Simulation summary

DFT-r2SCAN gives CsK3H4 (I4/mmm) (at 4.5 GPa) a lattice constant a of 5.475 Å, a lattice constant c of 10.84 Å, a density of 2.598 g/cm³, a mean distance to the nearest neighbour of 2.644 Å, a shortest distance from Cs to its first shell of neighbours of 2.738 Å and a longest distance from Cs to its first shell of neighbours of 2.897 Å. DFT-r2SCAN gives MoTiSiGe3 (C2) a lattice constant a of 4.842 Å, a lattice constant b of 8.616 Å, a lattice constant c of 4.958 Å, a density of 7.171 g/cm³, a mean distance to the nearest neighbour of 2.561 Å and a β of the conventional cell of 119.2 °. DFT-r2SCAN gives CuAl6 (C2/m) a lattice constant a of 9.365 Å, a lattice constant b of 2.787 Å, a lattice constant c of 8.181 Å, a density of 3.513 g/cm³, a mean distance to the nearest neighbour of 2.679 Å and a β of the conventional cell of 93.39 °. DFT-PBEsol predicts that LaAu2ZnGa (F222) has a lattice constant a of 6.088 Å, a lattice constant b of 6.095 Å, a density of 10.82 g/cm³, a mean distance to the nearest neighbour of 2.727 Å and a mean distance from Ga to its 4 nearest neighbours of 2.576 Å. DFT-r2SCAN predicts that KAsF6 (R-3) (+1.5% axial strain in the [0001] direction) has a lattice constant a of 7.284 Å, a lattice constant c of 7.277 Å, a density of 3.397 g/cm³, a mean distance to the nearest neighbour of 1.879 Å, a shortest distance from F to its first shell of neighbours of 1.741 Å and a longest distance from F to its first shell of neighbours of 1.741 Å. In the lab, unstrained KAsF6 (R-3) shows a = 7.39 Å (single crystal, single-crystal XRD). DFT-r2SCAN predicts that BaMg6Al2 (P4/mmm) has a lattice constant a of 4.783 Å, a lattice constant c of 9.913 Å, a density of 2.468 g/cm³ and a mean distance to the nearest neighbour of 2.974 Å. r2SCAN+D3(BJ) gives ZnPbBr4 (P2/m) a lattice constant a of 6.264 Å, a lattice constant b of 3.951 Å, a lattice constant c of 7.314 Å, a density of 5.439 g/cm³, a mean distance to the nearest neighbour of 2.712 Å and a mean distance from Zn to its 6 nearest neighbours of 2.659 Å. DFT-r2SCAN gives MgCdSe2 (R3m) a lattice constant a of 4.275 Å, a lattice constant c of 20.89 Å, a density of 4.439 g/cm³ and a mean distance to the nearest neighbour of 2.594 Å. DFT-r2SCAN gives TiIr5 (Cmmm) a lattice constant a of 3.839 Å, a lattice constant b of 11.61 Å, a lattice constant c of 3.845 Å, a density of 19.56 g/cm³ and a mean distance to the nearest neighbour of 2.706 Å. DFT-r2SCAN gives Si2CGe (I-42d) (-1.5% biaxial strain in the (001) plane) a lattice constant a of 4.896 Å, a lattice constant c of 9.750 Å, a density of 4.001 g/cm³, a mean distance to the nearest neighbour of 2.037 Å, a shortest distance from Ge to its first shell of neighbours of 2.335 Å and a longest distance from Ge to its first shell of neighbours of 2.335 Å. DFT-HSE06 predicts that chalcopyrite CuGaTe2 (I-42d) has a lattice constant a of 6.063 Å, a lattice constant c of 12.03 Å, a density of 5.835 g/cm³, a mean distance to the nearest neighbour of 2.607 Å, a shortest distance from Te to its first shell of neighbours of 2.595 Å and a longest distance from Te to its first shell of neighbours of 2.642 Å. Experiment gives it a = 6.013, c = 11.92 Å (chalcopyrite) and a density of 5.99 g/cm³ (chalcopyrite). DFT-r2SCAN predicts that Sr2ZnO2Br2 (C2/m) has a lattice constant a of 11.49 Å, a lattice constant b of 4.016 Å, a lattice constant c of 7.864 Å, a density of 4.669 g/cm³, a mean distance to the nearest neighbour of 2.365 Å and a β of the conventional cell of 122.1 °.